- Ce2TeH4 (space group R-3m): AM05 V/N 14.7 A^3/atom
- Si2SSe3 (space group C2): GGA-PBEsol V/N 24.5 A^3/atom
- rock-salt molybdenum mononitride: HSE06 V/N 9.8 A^3/atom; vs expt.: MoN (P63mc): volume = 10.01 Å³/atom (diffraction)
- WMoRh2 (space group Cmmm): GGA-PBEsol V/N 14.4 A^3/atom
- Y2ScCu (space group P4mm): r²SCAN V/N 25.0 A^3/atom
- HfZrO4 (space group P-4m2), at 10 GPa: LDA V/N 10.3 A^3/atom
- CdSnSTe (space group Cm): GGA-PBEsol V/N 30.1 A^3/atom
- L12 TiPt3 (space group Pm-3m), pressure: 4 GPa: r²SCAN V/N 14.8 A^3/atom; vs expt.: TiPt3 (Pm-3m) at ambient pressure: volume = 14.80 Å³/atom (diffraction)
- InB4P5 (space group Imm2): LDA V/N 13.3 A^3/atom
- carbon dioxide (CO2) (space group Pnma), pressure: 2 GPa: r²SCAN+D3(BJ)-ATM V/N 12.3 A^3/atom; vs expt.: CO2 (Pa-3) at ambient pressure: volume = 14.82 Å³/atom (150 K, diffraction)
- BaSrAl4S4Se4 (space group C222), pressure: 4 GPa: r²SCAN V/N 24.2 A^3/atom
- CaNbVO6 (space group Cm): HSE06 V/N 13.0 A^3/atom
- famatinite (Cu3SbS4): GGA-PBEsol V/N 18.9 A^3/atom; vs expt.: volume = 19.49 Å³/atom (diffraction)
- CaMgPtGaO6 (space group R3): r²SCAN-L V/N 11.1 A^3/atom
- InGa2AlSb2As2 (space group Cm), uniaxially strained by -3% along [001]: GGA-PBEsol V/N 26.6 A^3/atom
- silver gallium selenide (AgGaSe2) (space group P-4m2), uniaxially strained by +2.4% along [110]: PET-OMat-S (machine-learned potential) V/N 25.9 A^3/atom; vs expt.: unstrained AgGaSe2 (I-42d): volume = 24.42 Å³/atom (diffraction)